| compound | space group | system | experiment | theory | result |
|---|---|---|---|---|---|
| Zn₂OCl₂ | Fddd | +1.5% uniaxial strain along [001], other dimensions held | - | r2SCAN | theoretical direct band gap 2.923 eV |
| InAlO₃ | R3c | -3% biaxial strain in the (10-10) plane | - | HSE06 | theoretical direct band gap 4.176 eV |
| Ba₄HgPb₂ | R3̄m | - | - | r2SCAN | theoretical direct band gap 0.593 eV |
| Sn4GeTe5 | I4 | +3% biaxial strain in the (001) plane | - | HSE06 | theoretical direct band gap 0.876 eV |
| carbon tet | Fdd2 | - | - | v2-sregTM | theoretical direct band gap 4.463 eV |
| Al₄B₂N₂As₃P | P1 | at 10 GPa | - | evGW0@r²SCAN | theoretical direct band gap 0.892 eV; median ħω of optical transitions 6.133 eV |
| CsHgN3O6 | R3 | - | - | HSE06 | theoretical direct band gap 3.545 eV |
| Mg₂SeS | P4̄m2 | -3% uniaxial strain along [100], other dimensions held | - | HSE06 | theoretical direct band gap 3.800 eV; E(ε) − E(0) 6.275 meV/atom; uniaxial stress σ (positive in tension) -2.719 GPa |
| Sc₂CuAgO₄ | P6̄m2 | - | - | B3PW91 | theoretical direct band gap 3.967 eV |
| YAlCl₆ | C2 | +1% biaxial strain in the (001) plane | - | r²SCAN+rVV10 | theoretical direct band gap 5.115 eV |
| SnBr2 | Pnma | +3% uniaxial strain along [001] | unstrained SnBr2 (Pnma): band gap 3.4 eV (powder, 300 K, diffuse reflectance) | DD-r²SCANH | theoretical direct band gap 3.565 eV |
| pyrochlore bismuth tin oxide | - | +2% uniaxial strain along [110] | - | M08-SO | theoretical direct band gap 6.552 eV; median ħω of optical transitions 10.23 eV |
| SrCaAg₂AsP | P3̄m1 | - | - | PBEsol0 | theoretical direct band gap 1.152 eV |
| Zn₇S₅SeTe | R3m | +1.5% uniaxial strain along [0001], other dimensions held | - | HSE06 | theoretical direct band gap 1.072 eV; E(ε) − E(0) 1.904 meV/atom; uniaxial stress σ (positive in tension) 1.882 GPa |
| Cs₂SnGeI₆ | R3m | - | Cs2SnGeI6 (alloy, R3m): band gap 1.5 eV (film, optical absorption) | PBEsol | theoretical direct band gap 0.201 eV |
| WSe2 | P-6m2 | at 8 GPa | WSe2 (P63/mmc): smallest direct gap 1.69 eV (as the energy of the A exciton, extrapolated to 0 K, by reflectance contrast spectroscopy, on a flake 20 nm thick) | LDA | theoretical direct band gap 1.728 eV |
| vacancy-ordered double perovskite cesium hexaiodoplatinate(IV) | - | - | band gap 1.3 eV (powder, experimental gap) | HSE06@PBE | theoretical direct band gap 1.303 eV |
| wurtzite gallium monoarsenide | P6₃mc | +3% biaxial strain in the (11-20) plane | unstrained GaAs (cubic, F-43m): band gap 1.4 eV (298 K) | MN15 | theoretical direct band gap 2.011 eV |
| C₃₂H₃₀O₈S₂ | P1̄ | at 0.5 GPa | - | v2-sregTM | theoretical direct band gap 0.765 eV |
| bismuth indate | Pcca | - | - | MS1 | theoretical direct band gap 1.560 eV |
| C₆H₁₆ClN | P31c | at 1.5 GPa | - | r²SCAN+D3(BJ) | theoretical direct band gap 6.876 eV |
| NaP3O8 | C2/m | - | - | DD-r²SCANH | theoretical direct band gap 9.159 eV; median ħω of optical transitions 17.92 eV |
| WSSe | - | sheet | - | optB88-vdW | theoretical direct band gap 1.686 eV |
| Ga4B3P7 | R3 | on the lattice of Ga4B3As7 | - | r2SCAN | theoretical direct band gap 2.396 eV |
| CBrN | P4/nmm | at 1 GPa | - | HSE06+D3 | theoretical direct band gap 6.797 eV |
| BaAuF₅ | P1̄ | - | - | rVV10 | theoretical direct band gap 1.682 eV |
| In₃Al₅Sb₇As | R3m | - | - | GW (G0W0 from r²SCAN) | theoretical direct band gap 0.465 eV |
| Cs₂PdTe₂ | Immm | - | - | HSE06 | theoretical direct band gap 2.175 eV |
| MgZnO2 | R3m | - | MgZnO2 (alloy, P63mc): band gap 4.5 eV (film) | GW (G0W0 from HSE06) | theoretical direct band gap 4.027 eV |
| BeGa₂Te₄ | I4̄ | +2% biaxial strain in the (001) plane | - | PBEsol+D3(BJ) | theoretical direct band gap 1.069 eV |
| InGa3SbAs3 | P1 | on the lattice of InAl3SbAs3 | - | HSE06 | theoretical direct band gap 0.616 eV |
| Ag₂HgSiSe₂Te₂ | Pm | -3.6% uniaxial strain along [001] | - | HSE06 | theoretical direct band gap 0.572 eV |